Simulation summary

crystal; symmetry; case; functional; remark; result; experimental value
W24Mo3TcGeAs; P4mm; -; r2SCAN; -; V/N 16 Å3/atom; -
cubic Sc2GeSe4; Fd-3m, No. 227; -; r2SCAN+rVV10, harmonic; -; "lowest Γ-point optical phonon frequency (r2SCAN, negative if imaginary) 70 cm⁻¹; max. phonon frequency at q = 0 (r2SCAN, without NAC) 285 cm⁻¹; r2SCAN frequency of the softest cell-doubling mode (imaginary shown as negative) -13 cm⁻¹; largest imaginary phonon frequency (r2SCAN, given as negative, 0 if none) -13 cm⁻¹; maximum phonon energy ħω_max (r²SCAN) 285 cm⁻¹"; -
monoclinic HgCdP4; Pc, No. 7; -; HSE06; -; "calculated smallest direct gap 2.34 eV; calculated E_g^SOC 2.02 eV"; -
antifluorite K2Se; Fm-3m; -; r2SCAN; -; V/N 38 Å3/atom; volume = 37.69 Å³/atom (diffraction)
Pd2GeSi; P21/m; -; r2SCAN; -; formation energy from the elements -0.5 eV atom⁻¹; -
rhombohedral NaBiHf2O6; R3, No. 146; -; r2SCAN; -; "mass per unit volume 8.48 g/cc; energy above the convex hull of competing phases 19 meV/atom; E_coh per atom 6.18 eV atom⁻¹"; -
BiCdO2Cl; P21/m; (100) surface; r2SCAN+rVV10; -; ionisation energy 7.4 eV; -
SbO(PO4); C2/c; -; the study of doping limits (r2SCAN, against HSE06's band edges); -; "p-type doping limit above the VBM 1.15 eV; n-type doping limit below the conduction band minimum -0.88 eV"; -
monoclinic Li4Sr2YAlSiN6; Cm, No. 8; -; a fit to the RPA's screening (on r2SCAN's bands); -; inverse screening radius 1.34 Å⁻¹; -
tetragonal AgCuZnSnSe4; I-4, No. 82; -; r2SCAN+rVV10; -; bulk modulus 62 GPa; -
trigonal Li4CaO; P3m1, No. 156; -; r2SCAN; -; "mass per unit volume 1.16 g/cc; energy above the convex hull of competing phases 74 meV/atom; E_coh per atom 2.87 eV atom⁻¹; density of states at the Fermi energy 0.33 per eV per atom"; -
Ra2CeRuO6; Fm-3m; -; HSE06; -; calculated smallest direct gap 1.88 eV; -
LiAuAl; F-43m; (110) surface; r2SCAN; perhaps lowered by a distortion; γ_surf 0.6 J m-2; -
orthorhombic Li2ZnSiSe4; Pmn21, No. 31; -; r2SCAN+rVV10; -; "mass per unit volume 3.94 g/cc; energy above the convex hull of competing phases 11 meV/atom; E_coh per atom 3.53 eV atom⁻¹"; -
orthorhombic W2CoIn; Cmcm, No. 63; -; r2SCAN; -; formation energy from the elements 0.1 eV atom⁻¹; -
monoclinic Zn3Al4O9; C2/c, No. 15; -; r2SCAN; -; electron band mass 0.38 mₑ; -
monoclinic Hf5Pt2Cu3In3Sn2; Cm, No. 8; -; HSE06; -; calculated bandgap energy 0.4 eV; -
LaYO2(CN2); P21/m; -; G0W0 from r2SCAN; -; calculated G0W0 band gap 5.69 eV; -
orthorhombic NaNb2O5(0 2 1) slab; Cmcm, No. 63; slab: large; r2SCAN; -; hydrogen adsorption energy calculated with the r²SCAN functional -0.38 eV; -
InGeAsO6; P312; -; r2SCAN+rVV10; -; "electron density-of-states effective mass 0.25 mₑ; density of states effective mass of holes m_dh 15.21 mₑ; minimum energy separation to the next conduction band for states near the CBM 3.96 eV; lightest principal electron mass 0.25 mₑ; effective electron mass m_n* in the direction of largest mass 0.27 mₑ; absolute CBM offset between spin channels 0.00 eV"; -
rhombohedral U3Hf4P8; R-3m, No. 166; -; r2SCAN; -; formation energy from the elements -1.3 eV atom⁻¹; -
PbLu2Se4; Pnma; -; r2SCAN+rVV10; -; "shear modulus μ 30 GPa; Young's modulus 77 GPa"; -
orthorhombic Na5NdO4; Immm, No. 71; -; r2SCAN; -; "shear modulus μ 36 GPa; Young's modulus 89 GPa"; -
rhombohedral Ba14PbBi6In6UO42; R-3, No. 148; -; r2SCANh; -; V/N 15 Å3/atom; -
Mn3Fe; Pmmm; -; r2SCAN; -; formation energy from the elements 0.0 eV atom⁻¹; -
trigonal Mg11Al2O2(NH)2(CN2)9Cl2; P-3m1, No. 164; -; r2SCAN+rVV10; -; net spin moment 0.0 μ_B/atom; -
tetragonal Ni2Pd4Pt3(1 0 7) slab; I4mm, No. 107; -; r2SCAN; -; γ_surf 1.8 J m-2; -
monoclinic Hf5NbC6(1 3 1) slab; C2/m, No. 12; -; r2SCAN; -; workfunction 3.8 eV; -
inverse spinel MgIn2O4; Imma, No. 74; -; DD-RSH-CAM with spin-orbit coupling; -; calculated DD-RSH-CAM minimum direct gap minus fundamental gap 0.00 eV; -
orthorhombic IrPtGe2; Pmn21, No. 31; -; r2SCAN; -; "mass per unit volume 13.90 g/cc; energy above the convex hull of competing phases 7 meV/atom; E_coh per atom 5.59 eV atom⁻¹; density of states at the Fermi energy 0.14 per eV per atom"; -
CrB2O6; P21; -; r2SCAN+rVV10; -; formation energy from the elements -2.1 eV atom⁻¹; -
rhombohedral Cs4Mg3GeI12(10-11) slab; R-3m, No. 166; -; r2SCAN+rVV10; -; γ_surf 0.2 J m-2; -